Ba₅In₄Bi₅(111) surface (#104) by r2SCAN+rVV10 => E_surf 0.59 J/m^2
SrCu₄F₁₂ (#204) by r²SCAN => net spin moment 0.00 μB/atom
Li₂ZnGeO₄ (#7) by HSE06 => calculated bandgap 5.08 eV
Ca₃Ga₂Si₂ (#71) by r²SCAN => shear modulus of elasticity 42 GPa, Young's modulus 100 GPa
MnFeGaO₄ (#74) by r2SCAN+U => largest local moment 4.14 Bohr magnetons, energy change from FM to the most stable non-FM ordering -49 meV per magnetic atom
half-Heusler LiZnSb by G0W0 with the Wannier-Mott model (from r2SCAN) (remark: estimated for the indirect exciton, with the direct one at 1.63 eV, and with the binding by the Wannier-Mott model) => calculated G0W0+BSE optical gap 1.54 eV
Mo₁₅S₁₉(101̄2) surface (#176) by r²SCAN => WF 5.51 eV
Co₂MnAl(110) surface (#225), sites: 1 by RPA, on RPBE's structures => hydrogen adsorption energy in the random phase approximation -1.06 eV
AlCl₃ (#12), spin-unpolarized by r²SCAN => mean atomic volume 23.4 Å³/atom [expt.: AlCl3 (C2/m): volume 22.09 Å³/atom (diffraction)]
In₃₂BP₃₁(110) surface (#215) by r2SCAN+rVV10 => E_surf 0.82 J/m^2
Zr5Sb4 (P63/mcm) by r²SCAN => formation energy from the elements -0.78 eV atom⁻¹
double perovskite La₂ZnTiO₆(101̄) surface by r²SCAN => E_surf 1.21 J/m^2
Al₂GeTe (#122) by r²SCAN => ε∞ (r2SCAN) 10.02
Ba₁₉In₉N₉ (#12) by r2SCAN+rVV10 => calculated density 5.53 g/cm³, formation energy with respect to competing phases 8 meV atom⁻¹, cohesion energy 3.62 eV atom⁻¹, density of states at the Fermi level 0.31 per eV per atom
olivine-type NaGdGeO₄ by an estimate of Ce³⁺'s light (r2SCAN+U ΔSCF and a learned potential's force constants) => predicted Stokes shift ΔS of the Ce³⁺ activator 0.52 eV, est. emission FWHM per band (Ce³⁺ doublet, 300 K) 318 meV
Gd2Si4CN6 (P21/c) by r²SCAN => calculated density 5.64 g/cm³, formation energy with respect to competing phases -26 meV atom⁻¹, cohesion energy 6.22 eV atom⁻¹
YPS (Pnma), (100) surface by r²SCAN (remark: on (100), next to P and Y) => dissociative adsorption barrier of gas-phase H₂ (r2SCAN) 0.831 eV, r²SCAN barrier height ΔE‡ for dissociating adsorbed H₂ 1.01 eV, DFT-r2SCAN transition-state energy for bond cleavage in H₂ 0.83 eV, adsorption energy ΔE_ads of H₂ dissociated into neighboring fragments, calculated with r2SCAN 0.83 eV
GdNiAl2 (Cmcm) by r²SCAN => calculated density 6.22 g/cm³, formation energy with respect to competing phases -24 meV atom⁻¹, cohesion energy 4.60 eV atom⁻¹, density of states at the Fermi level 0.45 per eV per atom
Zr5As2Te4 (R-3m), (0001) surface by RPBE => RPBE-calculated hydrogen adsorption energy ΔE_H* 0.89 eV, RPBE-calculated nitrogen adsorption energy ΔE_N* 1.51 eV, RPBE adsorption energy of H relative to that of N -0.62 eV
CaMnGe2O6 (C2/c) by r²SCAN => net spin moment 0.00 μB/atom
Ba₂NiWO₆ (#225) by r2SCAN+U+rVV10 => calculated bandgap 3.62 eV [expt.: band gap 3.2 eV (powder, UV-visible diffuse reflectance)]
Zr4BN3 (Pm-3m), (100) surface by the study of adsorption in HSE06+D4 (starting from r2SCAN's structures) => HSE06-D4 adsorption energy of CO -1.54 eV
TiV₂C₂ (#71), selenium interstitial defect (Seᵢ) by r²SCAN => E_bind (single Se interstitial) -0.98 eV, lattice volume expansion due to a single selenium interstitial 14.5 Å3, change in the cell's net magnetic moment due to a single selenium interstitial 0.00 Bohr magnetons
Hf₇N₈ (#2) by r2SCAN+rVV10 => formation energy from the elements -1.99 eV atom⁻¹
Cd₁₅Be₈TaO₂₄ (#1) by r²SCAN => calculated density 6.56 g/cm³, formation energy with respect to competing phases 138 meV atom⁻¹, cohesion energy 4.35 eV atom⁻¹, density of states at the Fermi level 0.08 per eV per atom
NbRh(101) surface (#123) by r²SCAN (remark: on (101), O next to Nb, H to Nb and Rh) => r²SCAN barrier height ΔE‡ for dissociating adsorbed H₂O 0.27 eV, adsorption energy ΔE_ads of H₂O dissociated into neighboring fragments, calculated with r2SCAN -2.52 eV
Mg₈Be(AsO₃)(As₂O₇)₃(AsO₄)·8H₂O (#1), spin-unpolarized by r²SCAN => calculated bandgap 3.12 eV
CaO₂ (#205) by r²SCAN => calculated minimum direct band gap 4.09 eV
Mn₂VGe (#225) by r²SCAN => mean atomic volume 13.9 Å³/atom
Sc₂Pt(001) surface (#62) by the study of adsorption in HSE06+D4 (starting from r2SCAN's structures) => HSE06-D4 adsorption energy of CO -3.10 eV
TiXe₁₅N₁₆H₁₆O₄₈F₃₂ (#8) by HSE06 => calculated bandgap 0.00 eV
Nb₄GaC₂(0001) surface (#194) by r²SCAN => WF 4.65 eV